Computed values

crystal  symmetry  case  functional  remark  result  experiment
CsCl-type ScPd  -  on the r2SCAN structure  RPA  -  E_coh 4.68 eV atom⁻¹  -
Ba3MgSb2O9  P63/mmc  -  HSE06+D3  -  average volume per atom 13.8 A^3/atom  volume = 14.21 Å³/atom (diffraction)
Cs2CuCl4  Pnma, #62  -  HSEsol  -  enthalpy of formation -1.56 eV atom⁻¹  -
TlTaS3  Pnma, #62  -  DFT-LDA  -  lattice parameter along the a axis 8.962 Å; cell parameter along the b axis 3.432 Å; cell length c 13.902 Å  a = 9.228, b = 3.503, c = 14.209 Å (diffraction, on the paper's own axes)
double perovskite Ba2MgWO6  Fm-3m, #225  -  RPBE  of the electrons alone, at long wavelengths  index of refraction 2.11; linear birefringence 0.000  -
Fe2(SeO3)3  P6_3/m, #176  -  GGA-PBE  -  enthalpy of formation -0.91 eV atom⁻¹  Fe2(SeO3)3 (phase not stated): formation enthalpy = -1706.2 kJ/mol (298 K)
Tl2BiP2S7  C2/c  -  r²SCAN+rVV10  -  lattice parameter along the a axis 23.042 Å; cell parameter along the b axis 6.690 Å; cell length c 18.422 Å; β 121.01 °  -
rhombohedral Sm  -  -  LAK  -  average volume per atom 37.1 A^3/atom  volume = 33.12 Å³/atom (diffraction)
TmAu3  Pmmn  -  AM05  -  enthalpy of formation -0.73 eV atom⁻¹  -
PbFeO(BO3)  Pnma, #62  -  r²SCAN+D3  -  second-order elastic constant C33 129 GPa; second-order elastic constant C44 72.3 GPa; second-order elastic constant C66 44.4 GPa  -
HgF2  Fm-3m, #225  -  HSEsol  -  lattice parameter along the a axis 5.491 Å  a = 5.54 Å (fluorite type)
Mg3Al2Si3O12  Ia-3d  on the r2SCAN structure  HSE06 with spin-orbit coupling  -  calculated minimum direct band gap 7.10 eV  band gap = 8.7 eV (pyrope, 300 K, normal-incidence specular reflectance)
Mn5Si3O12  Ia-3d  -  RPBE  -  Mn spin moment 4.35 Bohr magnetons  -
alpha-BeBr2  -  -  MS2  -  calculated E_gap 6.05 eV  -
bismoclite (BiOCl)  -  -  r²SCAN+rVV10  the highest polar mode's  TO phonon frequency at Γ 488 cm-1  -
BaMn2Sb2  I4/mmm, #139  -  vdW-DF-cx  -  enthalpy of formation -0.41 eV atom⁻¹  -